First-principles data

1. NaZnHBr2 [Pmmm], at 5 GPa: DFT (PBE) volume 18.3 Å³ per atom
2. VS2, sheet, +1.5% uniaxial strain along a shortest lattice vector: DFT-LDA magnetization M 0.08 μB per atom
3. CsRbGe2Cl6 [Pm], +1.6% uniaxial strain along [100]: DFT (PBEsol) electron effective mass 1.25 m₀
4. Ag2Au2TeSe [Amm2]: r2SCAN meta-GGA theoretical band-gap energy 0.00 eV
5. orthorhombic Y$_{5}$Fe$_{5}$In [Cmcm, no. 63]: DFT (PBE) volume 20.6 Å³ per atom
6. orthorhombic TiRuIr$_{2}$O$_{8}$ [Cmm2, no. 35], under uniaxial strain of +1.6% in the [010] direction, other dimensions fixed: DFT (PBE) electronic DOS in a window of about ±0.4 eV centered on the Fermi energy 0.506 states/eV per atom, E$_{strain}$ 3.676 meV/atom, uniaxial stress (tension positive) 7.077 GPa
7. cubic Ru$_{2}$FePb [Fm-3m, no. 225]: DFT (PBEsol) magnetization M 1.05 μB per atom
8. MgZnO2 [P-4m2], +1% biaxial strain in the (001) plane: GW (G₀W₀@PBE) theoretical band-gap energy 3.56 eV; vs measured: Mg0.5Zn0.5O (alloy): band gap 4.5 eV (film, metastable solid solution)
9. beta-brass (CuZn) [Pm-3m]: DFT (PBEsol) formation enthalpy -0.10 eV atom⁻¹; vs measured: formation enthalpy -23.45 kJ/mol (β′, 298 K)
10. monoclinic SnGeSiN$_{4}$ [Pm, no. 6], [010]–[001] shear strain: +3.6%: HSE06@PBE theoretical band-gap energy 2.82 eV
11. rhombohedral ordered ZnSn$_{0.5}$Ge$_{0.5}$O$_{3}$ [R3, no. 146], biaxially strained by -2% in the (0001) plane: HSE06@PBE theoretical minimum direct band gap 3.709 eV
12. tetragonal ZrGeTe [P4/nmm, no. 129], under uniaxial strain of +2.4% in the [001] direction, other dimensions fixed: r2SCAN+rVV10 lowest zone-centre optic mode frequency (negative when imaginary) 85.89 cm⁻¹
13. orthorhombic HgLiTe [Pnma, no. 62]: LAK electronic DOS in a window of about ±0.4 eV centered on the Fermi energy 0.270 states/eV per atom
14. rhombohedral InGaCuO$_{4}$ [R3m, no. 160], -1.5% [11-20] uniaxial strain: DFT (PBEsol) magnetization M 0.14 μB per atom
15. β-CrPO4 [Cmcm]: PBE0 (remark: not the ground state) magnetization M 0.50 μB per atom
16. hexagonal RhCo$_{4}$Ag [P-6, no. 174], under biaxial strain of +4.5% in the (10-10) plane, other dimensions fixed: RPBE electronic DOS in a window of about ±0.2 eV centered on the Fermi energy 1.070 states/eV per atom, spin polarisation near the Fermi level -70.37 %, maximum site-projected spin moment 1.878 μ_B, E$_{strain}$ 54.43 meV/atom, ⟨σ$_{∥}$⟩ (tension positive) 12.39 GPa
17. trigonal K$_{2}$PtC$_{2}$ [P-3m1, no. 164], [11-20]–[1-100] shear strain: +3.6%: DFT (PBE) (remark: doubtful) average ε$_{∞}$ 8.486, n$_{∞}$ (orientational average) 2.913
18. trigonal Sn$_{2}$CdSe$_{3}$ [P-3m1, no. 164]: PET-OMAD-S (machine-learned potential) elastic stiffness constant C$_{44}$ 27.95 GPa, Voigt-Reuss-Hill Poisson ratio ν$_{VRH}$ 0.339, v$_{L}$ (polycrystal) 3.571 km s⁻¹, transverse sound velocity v$_{t}$ of the polycrystalline aggregate 1.763 km s⁻¹, Debye temperature derived from elastic moduli 201.6 K
19. orthorhombic TaNbO$_{5}$ [Pmm2, no. 25], [010]–[100] shear strain: +1.8%: PBE0@PBE theoretical minimum direct band gap 5.229 eV
20. monoclinic ordered Mg$_{0.4}$Hg$_{0.6}$S$_{0.2}$Te$_{0.8}$ [Cm, no. 8]: SCAN electron effective mass 0.05 m₀
21. rhombohedral Ag$_{2}$Br$_{3}$ [R-3c, no. 167]: DFT (PBE) formation enthalpy -0.35 eV atom⁻¹
22. FeGe2 [Fmmm]: LDA (VWN) electronic DOS in a window of about ±0.4 eV centered on the Fermi energy 0.539 states/eV per atom, maximum site-projected spin moment 1.321 μ_B; vs measured: FeGe2 (I4/mcm): ordered moment 1.2 μB (for Fe)
23. YSc2In2N5 [Imm2], +1% uniaxial strain along [100]: SevenNet-l3i5 (machine-learned potential) volume 12.9 Å³ per atom
24. monoclinic YIn$_{2}$BN$_{4}$ [Cm, no. 8], at a pressure of 6 GPa: DFT (PBEsol) unit-cell edge length a 11.73 Å, cell length b 3.184 Å, c-axis lattice parameter 4.994 Å, mass per unit volume 6.866 g/cm^3, mean distance to the closest neighbouring atom 1.881 Å, avg. 1NN shell distance (In site) 2.183 Å
25. L11 NiCu: DFT-LDA electronic DOS in a window of about ±0.2 eV centered on the Fermi energy 0.844 states/eV per atom, mean Fermi speed 3.527 10⁵ m/s
26. wurtzite MgTe [P63mc]: PET-OMat-S (machine-learned potential) G$_{H}$ 11.84 GPa, Young's modulus (Voigt–Reuss–Hill average) 31.75 GPa, elastic stiffness constant C$_{11}$ 50.74 GPa, elastic stiffness constant C$_{12}$ 28.32 GPa, elastic stiffness constant C$_{13}$ 21.51 GPa, elastic stiffness constant C$_{33}$ 55.04 GPa
27. cubic In$_{4}$PN$_{3}$ [P-43m, no. 215]: PET-OMat-S (machine-learned potential) formation enthalpy 0.08 eV atom⁻¹
28. Zn3InAlO6 [R3m], -1% uniaxial strain along [0001]: r2SCAN meta-GGA lowest zone-centre optic mode frequency (negative when imaginary) 54.47 cm⁻¹
29. monoclinic ordered Ge$_{0.75}$Si$_{0.25}$ [Cm, no. 8], biaxially strained by +3% in the (001) plane: GFN1-xTB (tight binding) E$_{strain}$ 15.81 meV/atom, ⟨σ$_{∥}$⟩ (tension positive) 3.386 GPa
30. trigonal ordered W$_{0.5}$Mo$_{0.5}$N [P3m1, no. 156]: PET-OMat-S (machine-learned potential) bulk modulus K 368 GPa
31. Ge2InNbO6 [Amm2]: DFT (PBE) hole conductivity effective mass (directional harmonic mean) 0.988 m₀
32. tetragonal NaAgSc$_{2}$Te$_{2}$Se$_{2}$ [P4/mmm, no. 123], [110]–[001] shear strain: +3.6%: r2SCAN meta-GGA mean distance to the closest neighbouring atom 2.859 Å, shortest Sc nearest-neighbour distance 2.859 Å, d$_{max}$ from Sc to its first coordination shell 2.938 Å